Simulation summary

monoclinic InCl$_{3}$ (indium(III) chloride) (space group C2/m, monoclinic) was studied in SevenNet-l3i5+D3(BJ) (machine-learned potential), where its volume per atom equals 26.9 Å³ per atom.
Within PET-MAD-S 1.6 (machine-learned potential), triclinic Mg$_{6}$SO$_{3}$Se$_{2}$ (space group P1, triclinic) (P = 3 GPa) is found to have a volume per atom of 15.4 Å³ per atom.
Within DFT-LDA, Heusler NbNi$_{2}$Ga is found to have a volume per atom of 12.5 Å³ per atom.
Sr4SeS2Te (space group Pmmm) was studied in PET-MAD-S 1.6 (machine-learned potential), where its volume per atom equals 30.9 Å³ per atom.
Within WC, rhombohedral Ca$_{2}$LaTaO$_{6}$ (space group R-3, rhombohedral) (P = 20 GPa) is found to have a volume per atom of 12.7 Å³ per atom.
tetragonal TiZn$_{2}$Si (space group P4/mmm, tetragonal) was studied in optB88-vdW, where its volume per atom equals 14.4 Å³ per atom.
Measurements on ZrNCl (R-3m) find a volume of 17.29 Å³/atom (diffraction). alpha-zirconium nitride chloride was studied in r2SCAN+rVV10, where its volume per atom equals 19.7 Å³ per atom.
YZrAl4 (space group F-43m) was studied in AM05, where its volume per atom equals 18.5 Å³ per atom.